K4Na2SbBi in P-6m2 (-3.6% uniaxial strain along [1-100], other dimensions held) was studied in HSE06, where its calculated band gap equals 0.60 eV.
MgLa4Ag2Zn in R-3m was studied in HSE06, where its calculated band gap equals 0.00 eV.
neptunium diantimonide (NpSb₂) in Cmce was studied in HSE06, where its calculated band gap equals 0.00 eV.
CrRh₄RuAl₂ in P4/mmm was studied in PBEsol+DMFT, where its calculated band gap equals 0.00 eV.
AgAlTiTe₄ in I4̄ was studied in BEEF-vdW, where its calculated band gap equals 0.66 eV.
Within r2SCAN, magnesium carbodiimide (MgCN₂) in I4̄2d is found to have a calculated band gap of 4.61 eV.
Within GW (G0W0@r²SCAN), C₄H₄TlI₃N₂ in P1̄ is found to have a calculated band gap of 3.96 eV.
LiMgFeO3 in Imm2 (+0.75% uniaxial strain along [001]) was studied in r2SCAN, where its calculated band gap equals 1.47 eV.
Within MS0, T′-La2CuO4 in I4/mmm (+0.8% biaxial strain in the (100) plane) is found to have a calculated band gap of 0.00 eV.
Within evGW0@r²SCAN, La₃AuO₆ in P2/m is found to have a calculated band gap of 3.83 eV.
Within evGW0@r²SCAN, CsRb₂MnO₄ in I4̄ is found to have a calculated band gap of 3.09 eV.
Within PBEsol, Fe₆ZnSi in P6̄m2 is found to have a calculated band gap of 0.00 eV.
Within PBEsol, SrCaLa₂Ag₂S₆ in Pm is found to have a calculated band gap of 1.20 eV.
Within PBEsol, ordered Sn₀.₂₅Si₀.₇₅O₂ in C2 (+3% biaxial strain parallel to (001)) (remark: doubtful: the cell's symmetry or starting geometry may have kept it from a lower structure) is found to have a calculated band gap of 3.49 eV.
Within HSE06, ZnGaSnAs₃ in Imm2 is found to have a calculated band gap of 0.50 eV.
Within LDA, Co2FeSi in Fm-3m (+5.4% shear strain between [001] and [110]) is found to have a calculated band gap of 0.00 eV.
SrMg4O5 in C2/m was studied in PBEsol, where its calculated band gap equals 3.44 eV.
Within DD-PBE0, Tl5Br4I in C2/m is found to have a calculated band gap of 3.16 eV.
InGaO₃ in P6₁ was studied in HSE06, where its calculated band gap equals 3.64 eV. When InGaO3 (β-Ga2O3 type, C2/m) is measured, the band gap is 3.3 eV (approximate).
Within r2SCAN, MgInGaTe₄ in I4̄ is found to have a calculated band gap of 1.58 eV.
ilmenite-type calcium metastannate ([11̄00]–[112̄0] shear strain: +0.75%) was studied in LDA, where its calculated band gap equals 3.00 eV. Experimentally, unstrained CaSnO3 (R-3) has a band gap of 4.4 eV (powder, optical absorption).
Within PBEsol, Nb₄MoGa in P4/mcc is found to have a calculated band gap of 0.00 eV.
Rb₂ScSbTe₄ in P2/m was studied in HSE06, where its calculated band gap equals 1.66 eV.
Ta₃Nb₄Co₆ in R3̄m was studied in PBEsol, where its calculated band gap equals 0.00 eV.